Computed values

Experimentally, bulk AgMnO2 (C2/m) has a band gap of 1.43 eV (powder, indirect optical transition). Within r2SCAN, AgMnO2 (010) (C2/m, monoclinic) (8.6 Å thick) (remark: not the ground state) is found to have a theoretical band gap of 0.42 eV. A (001) film of La2Ni3Si2 (around 12 Å in thickness, indices relative to the ordered structure's axes, outermost Ni exchanged for Pd) was studied in r2SCAN, where its electronic DOS in a window of about ±0.2 eV centered on the Fermi energy equals 0.598 states/eV per atom. Within rev-vdW-DF2, a sheet of ZrTiS2Se2 (P2/m, monoclinic) (number of layers: 1) is found to have an E_vac − EF of 5.75 eV. MgMn2Zn3Se6 (P-62m, hexagonal) was studied in r2SCAN, where its ΔHf equals -0.82 eV/atom.